First-principles data

Crystal	Space group	System	Functional	Volume [Å³/atom]	observed
CdPbSSe	R3m	+1.6% biaxial strain in the (0001) plane	GGA-PBE	25.5	-
Sn2S3Te	C2	at 1 GPa	r²SCAN	29.9	-
Mg2CuGeO4	Cm	-1.5% uniaxial strain along [001]	optB88-vdW	10.6	-
fcc iridium	Fm-3m	+0.75% biaxial strain in the (111) plane	LAK	14.8	unstrained Ir (Fm-3m): volume 14.15 Å³/atom (diffraction)